Calculated properties

When InCuAgAu₃ (No. 187) (at 2.5 GPa) is calculated with GGA-PBEsol, the volume is 16.5 Å³/atom. We ran GGA-PBE on CoNd₂SiGe (No. 12) and found that its volume is 21.2 Å³/atom. We ran GGA-PBEsol on delafossite AlAgO₂ (No. 166) and found that its volume is 11.0 Å³/atom. Experimentally, AlAgO2 (P63/mmc) has a volume of 11.09 Å³/atom (diffraction). We ran vdW-DF on ordered Sn₀.₇Si₀.₃ (No. 44) (+2% (001) biaxial strain) and found that its volume is 28.3 Å³/atom. We ran GGA-PBE on W2As3 (C2/m) (-0.8% uniaxial strain along [100]) and found that its volume is 17.7 Å³/atom. When rock-salt MgS (Fm-3m) is calculated with GGA-PBEsol, the volume is 17.4 Å³/atom. In the lab, MgS (Fm-3m) shows a volume of 17.61 Å³/atom (diffraction). When ordered ZnS₀.₅Se₀.₂₅Te₀.₂₅ (No. 156) (+1.5% uniaxial deformation along [0001]) is calculated with GGA-PBEsol, the volume is 22.2 Å³/atom. When Sn₃Mo₂S₁₀ (No. 12) (-2.4% uniaxial deformation along [010]) is calculated with rev-vdW-DF2, the volume is 21.1 Å³/atom. We ran GGA-PBE on InLiO₂ (No. 65) and found that its volume is 13.7 Å³/atom. When ordered SnS₁.₇₅Te₀.₂₅ (No. 156) (+3% (0001) biaxial strain) is calculated with PBE+D3(BJ), the volume is 24.3 Å³/atom. When Nb2Cd3As4 (P-43m) is calculated with MACE-MPA-0 (machine-learned potential), the volume is 24.8 Å³/atom. When La-123 (Cu₃LaBa₂O₇) (+1.6% (001) biaxial strain) is calculated with GGA-PBEsol, the volume is 13.7 Å³/atom.